DFT results

Within PBEsol, cubic AlCoO3 in Pm-3m, No. 221 is found to have an atomic volume of 9 Å³/atom.
Co2Pt2PdNi in C2/m (+1% biaxial strain in the (001) plane) was studied in MACE-MPA-0 (machine-learned potential), where its atomic volume equals 14 Å³/atom.
Within revTPSS, trigonal InGaSb2 in P3m1, No. 156 (at 6 GPa) is found to have an atomic volume of 29 Å³/atom.
Within SevenNet-l3i5 (machine-learned potential), monoclinic hafnium titanate (HfTiO4) in P2_1/c, No. 14 is found to have an atomic volume of 12 Å³/atom.
Within LDA, tetragonal SbTe4 in P4/mcc, No. 124 is found to have an atomic volume of 31 Å³/atom.
Within PBE, orthorhombic Li3PSeS3 in Ama2, No. 40 is found to have an atomic volume of 21 Å³/atom.
Within PBEsol, hexagonal Cr3Pt in P6_3/mmc, No. 194 is found to have an atomic volume of 12 Å³/atom. Measurements on Cr3Pt (Pm-3n) find a volume of 13.08 Å³/atom (diffraction).
Within LDA, rhombohedral SnGe5Si2 in R3m, No. 160 (+1.5% biaxial strain in the (0001) plane) is found to have an atomic volume of 23 Å³/atom.
Within MACE-MPA-0 (machine-learned potential), tetragonal IrAgRuAl9 in P4mm, No. 99 is found to have an atomic volume of 15 Å³/atom.
ScGe2SbTe5 in P3m1 (+1.6% uniaxial strain along [1-100]) was studied in LDA, where its atomic volume equals 28 Å³/atom.
orthorhombic Co2NiSi6 in Cmcm, No. 63 was studied in PET-OMAD-S (machine-learned potential), where its atomic volume equals 13 Å³/atom.
monoclinic Mo3Al8 in C2/m, No. 12 was studied in PBEsol, where its atomic volume equals 15 Å³/atom.
cubic perovskite barium metatitanate was studied in LDA, where its atomic volume equals 12 Å³/atom. Experiment gives it a volume of 12.86 Å³/atom (diffraction).
Within MACE-MPA-0 (machine-learned potential), NaMoS3 in Pm-3m (at 3 GPa) is found to have an atomic volume of 20 Å³/atom.
Within rSCAN, CoFe in Pm-3m (+2% uniaxial strain along [111]) is found to have an atomic volume of 11 Å³/atom. Experimentally, unstrained CoFe (Pm-3m) has a volume of 11.66 Å³/atom (diffraction).
Within LDA, Sn2Ge5Si in P3m1 is found to have an atomic volume of 25 Å³/atom.